Formula  Symmetry  Case  measured  Theory  Remark  Atomic volume [Å³/atom]
TiMnPdCd  Pmmm  -  -  GGA-PBEsol  doubtful  15.1
ordered Hf$_{1.5}$Zr$_{0.5}$InC  P$\bar{6}$m2  -  -  PET-OMat-S (machine-learned potential)  -  18.0
TiNb$_2$Cu  P4mm  -  -  GGA-PBEsol  -  15.8
PtPdV$_6$Si$_4$  Pm  -  -  PET-OMat-S (machine-learned potential)  -  13.6
Mg$_2$Y$_3$Sn  P$\bar{3}$m1  -  -  mBEEF  -  26.7
V2ReS6  Cm  +1.5% uniaxial strain along [010]  -  r2SCAN+D3(BJ)  -  17.0
GdY$_3$Sc$_4$O$_{12}$  Pm  -  -  GGA-PBEsol  -  12.1
In$_3$Ga$_3$N$_3$PAs$_2$  P1  P = 1.5 GPa  -  GGA-PBEsol  -  18.1
delafossite CuAlO$_2$  R$\bar{3}$m  +2% [1$\bar{1}$00] uniaxial strain  unstrained CuAlO2 (R-3m): volume 10.04 Å³/atom (diffraction)  PET-OMAD-S+D3(BJ) (machine-learned potential)  -  9.8
AgInVF6  F-43m  -  -  GGA-PBEsol  -  16.8
ordered Si$_{0.5}$Sn$_{0.5}$  P$\bar{4}$m2  -  -  r²SCAN  -  27.0
Nb$_3$Au  Pm$\bar{3}$n  -  volume 17.73 Å³/atom (diffraction)  PET-OMat-S (machine-learned potential)  -  18.0
Sc$_3$VCo$_4$  R$\bar{3}$m  -  -  r²SCAN  doubtful  14.6
ordered Sc$_{0.4}$In$_{0.2}$Ga$_{0.4}$N  R3m  P = 6 GPa  -  r²SCAN  -  10.6
ordered TaRhGa$_{0.5}$Al$_{0.5}$  P$\bar{6}$m2  -  -  HSE06  -  15.0
Cu2ZnSnSSe3  P1  -0.5% uniaxial strain along [001]  -  r²SCAN  -  22.2
Ti$_8$Al$_4$CN$_3$  P$\bar{3}$m1  -1% [1$\bar{1}$00] uniaxial strain  -  PET-MAD-S 1.6 (machine-learned potential)  -  13.3
C$_4$H$_6$N$_{10}$  P2$_1$/c  -  volume 9.22 Å³/atom (193 K, diffraction)  r2SCAN+D3(BJ)  -  8.9
HfNb$_2$Si$_2$C$_5$  R3m  -4.5% biaxial strain parallel to (0001)  -  GGA-PBEsol  -  12.1
Nb$_2$MoAu$_2$  I4/mmm  -  -  r²SCAN  -  17.1
CO$_2$  Pbcn  P = 3 GPa  CO2 (Pa-3) at ambient pressure: volume 14.82 Å³/atom (150 K, diffraction)  HSE06+D3  -  12.4
Cr$_2$Ir$_3$Cu  P4/mmm  -  -  SevenNet-0 (machine-learned potential)  -  13.4
InAl3P2As2  Cmm2  -  -  PET-MAD-S 1.6 (machine-learned potential)  -  22.9
NbHfPt$_2$S$_8$  C2/m  -  -  rVV10  -  20.4